Mo1 N5 W4 (P-6m2) was studied in revTPSS, where its theoretical energy gap equals 0.00 eV.

Bi4As2O3 (P-3m1) was studied in HSE06+D3, where its theoretical min. direct gap equals 1.211 eV.

Within r2SCAN, Ca1 Mn1 P2 W1 (I-4m2) ([100] axis strained uniaxially by -1%) (remark: doubtful) is found to have a volume of 17.8 A^3/atom.

Au5 Bi1 Ni1 (P4/mmm) was studied in HISS, where its compression modulus equals 113 GPa.

Ca1 O6 P1 Pd1 (P312) ((0001)-plane biaxial strain: -3.6%) was studied in r2SCAN, where its strain perpendicular to the (0001) plane equals 3.623 %.

Within SCAN, Cl6 Co1 Ti1 (R-3) (remark: doubtful: it includes the strain energy of another functional's geometry) is found to have a formation energy per atom of -1.49 eV atom⁻¹.

Sr3V2Se7 (I4/mmm) was studied in HSE06, where its maximum local spin moment equals 1.717 μ_B.

Within HSE06+D3, OsHBr2Cl4 (C2/m) (-2% biaxial strain in the (100) plane) is found to have a net spin moment of 0.38 μ_B/atom.

Ar (P63/mmc) (at 8 GPa) was studied in LDA, where its theoretical energy gap equals 9.32 eV. In experiments on Ar (Fm-3m) at ambient pressure, the optical gap is 12.06 eV (n=1 exciton in vacuum-ultraviolet absorption).

MnNi2Al3 (P4/mmm) was studied in HSE06 (remark: not the ground state; doubtful), where its formation energy per atom equals -0.53 eV atom⁻¹.

Al2 Mg1 Te4 (Ama2) (with the lattice vectors of MgGa2Te4) was studied in r2SCAN, where its compression modulus equals 31 GPa.

alpha-O (under 4.5 GPa pressure) was studied in r²SCAN+D3(BJ) (remark: doubtful), where its hole effective mass m_h* harmonically averaged over directions equals 3.251 m_0.